Computed values

Formula & Symmetry & System & Theory & Remark & Maximum zone-center phonon frequency (no LO-TO splitting) [cm-1] & expt. \\
\hline
B2 N1 P1 & No. 156 & +1% biaxial strain in the (10-10) plane & r2SCAN & without LO-TO splitting & 943 & - \\
Cd4 S5 Te2 Zn3 & No. 160 & +1% biaxial strain in the (0001) plane & PBEsol & without LO-TO splitting & 318 & - \\
Sr2MnWO6 & I4/m & - & PBEsol & not the ground state; without LO-TO splitting & 662 & Sr2MnWO6 (P21/c): highest zone-centre phonon 830 cm⁻¹ (powder, Raman) \\
Al1 Br1 I2 & No. 8 & - & rVV10 & without LO-TO splitting & 409 & - \\
PbSiGe2 & C2/m & on the lattice of SnSiGe2 & PBEsol & without LO-TO splitting & 388 & - \\
In1 N1 Sc2 Y1 & No. 123 & +0.75% uniaxial strain along [110] & HSE06 & without LO-TO splitting & 478 & - \\
Al3 Cu1 Ir1 Mo3 & No. 156 & - & PBEsol & without LO-TO splitting & 376 & - \\
Ga2 Ti1 Zn1 & No. 123 & on the lattice of MgTiGa2 & HSE03 & without LO-TO splitting & 237 & - \\
NaHF & C2/m & - & r2SCAN & without LO-TO splitting & 4322 & - \\
ordered Hf₀.₇₅Ti₀.₂₅S₂ & No. 12 & - & PBEsol & without LO-TO splitting & 405 & - \\
Cd1 Mg2 O4 Zn1 & No. 8 & - & r²SCAN+D3(BJ)-ATM & without LO-TO splitting & 578 & - \\
Ir1 Lu2 Ni3 & No. 166 & on the lattice of Sc2IrNi3 & SevenNet-0 (machine-learned potential) & without LO-TO splitting & 300 & - \\
Al3 Cu1 Pt1 Ru1 & No. 38 & - & PET-MAD-S 1.6 (machine-learned potential) & without LO-TO splitting & 406 & - \\
Ga5 In1 Se3 Te3 & No. 8 & - & HSE06+D3(BJ) & without LO-TO splitting & 301 & - \\
CaSc2Ni3 & P4/mmm & - & r2SCAN & without LO-TO splitting & 262 & - \\
Cu2 Pb1 Te3 & No. 44 & on the lattice of Cu2SnTe3 & PBEsol & without LO-TO splitting & 200 & - \\
S3 Se3 Ti1 Zr2 & No. 156 & on the lattice of HfZr2S3Se3 & HSE06+D3(BJ) & without LO-TO splitting & 346 & - \\
K2ThCu2S4 & C2/m & at 1.5 GPa & PET-OMat-S+D3(BJ) (machine-learned potential) & without LO-TO splitting & 318 & - \\
molybdenum diphosphide & No. 36 & - & PBEsol & without LO-TO splitting & 530 & - \\
As1 Te1 Y2 & No. 166 & on the lattice of Sc2AsTe & PET-MAD-S 1.6 (machine-learned potential) & without LO-TO splitting & 259 & - \\
Al5 Nb1 & No. 8 & - & PBEsol & without LO-TO splitting & 361 & - \\
Zn2TiSnO6 & R3 & - & SevenNet-l3i5+D3(BJ) (machine-learned potential) & without LO-TO splitting & 703 & - \\
HfZrCo4 & F-43m & - & r2SCAN & without LO-TO splitting & 313 & - \\
In1 Lu2 O1 Sc1 & No. 123 & on the lattice of Y2ScInO & MACE-MPA-0 (machine-learned potential) & without LO-TO splitting & 309 & - \\